DFT results

We ran r2SCAN on cubic Fe₁₅Ir in Pm3̄m, cubic and found that its net moment is 2.6 μB/atom.
We ran r²SCAN+rVV10 on rhombohedral Bi₄SeS₅ in R3̄m, rhombohedral and found that its volume is 27 Å³/atom.
When orthorhombic NaLuCl₄ in Pbcn, orthorhombic is calculated with PBEsol ΔSCF, scaled to measurement, the estimated energy of Ce³⁺'s lowest 4f-5d absorption is 3.65 eV.
When Ba4SnS5 in R-3m is calculated with a learned potential, harmonic, on a structure that the potential relaxed and DFT didn't, the lowest optical phonon at Γ (negative if imaginary) by a learned potential is -35 cm⁻¹, the highest phonon at Γ without the LO shift by a learned potential is 263 cm⁻¹, the lowest phonon among the waves that double the cell (negative if imaginary) by a learned potential is -68 cm⁻¹, the most imaginary phonon (negative, or 0 if there is none) by a learned potential is -68 cm⁻¹ and the top of the phonon spectrum by a learned potential is 273 cm⁻¹.
We ran LDA on dilute-limit Sn incorporation in hexagonal MoRu₃ in P6̄m2, hexagonal and found that its heat of solution of Sn is 0.15 eV, its heat of solution of Sn at saturation is 0.46 eV and its change of volume by one atom of Sn is 5.4 Å³.
We ran HSE06 on rhombohedral Bi₃AsSe₃ in R3m, rhombohedral and found that its calculated band gap is 0.1 eV.
In the lab, TiTe3O8 (Ia-3) shows a volume of 13.73 Å³/atom (diffraction). We ran HSE06 on winstanleyite (TiTe₃O₈) (no spin) and found that its volume is 14 Å³/atom.
When hexagonal Ti₅CuSb₃ in P6₃/mcm, hexagonal is calculated with r²SCAN+rVV10, the energy of formation is -0.6 eV/atom.
We ran r2SCAN on orthorhombic CsCuZrSe₃ in Cmcm, orthorhombic and found that its density is 5.36 g/cm³, its energy above competing phases is -76 meV/atom and its cohesive energy is 4.32 eV/atom.
We ran r²SCAN+rVV10 on In2BiP in I-42d and found that its density is 6.29 g/cm³, its cohesive energy is 3.01 eV/atom and its states at Fermi level is 0.00 per eV per atom.
When Cu at an interstitial site in rhombohedral Zr₅C₃N₂ in R3̄m, rhombohedral is calculated with r2SCAN, the binding energy of one added Cu atom is -5.25 eV, the volume that one added Cu atom takes up is 14.3 Å³ and the change of the cell's net moment with one Cu atom added is 0.00 μB.
We ran r2SCAN on ScInS3 in Cmc21 and found that its volume is 24 Å³/atom.